DFT results

HfCdN2 (space group P3m1) by DFT (r2SCAN) → average volume per atom 13.6 A^3/atom
ZrPd7 (space group P4/mmm) by DFT (r2SCAN) → average volume per atom 15.5 A^3/atom
In2Mg3S6 (space group C2/m) by DFT (r2SCAN) → average volume per atom 20.2 A^3/atom
Sc5BS4 (space group I4/m) by DFT (r2SCAN) → average volume per atom 17.3 A^3/atom
Mo3S3Br (space group R-3) by r²SCAN+rVV10 → average volume per atom 19.4 A^3/atom [lab value: volume 19.46 Å³/atom (diffraction)]
PTeSe3 (space group P21/m) by r²SCAN+rVV10 → average volume per atom 26.2 A^3/atom
Na3CuFe2O6 (space group C2/m) by r²SCAN+U → average volume per atom 10.4 A^3/atom
ThMn2Ge2 (space group I4/mmm) by DFT (r2SCAN) → average volume per atom 18.9 A^3/atom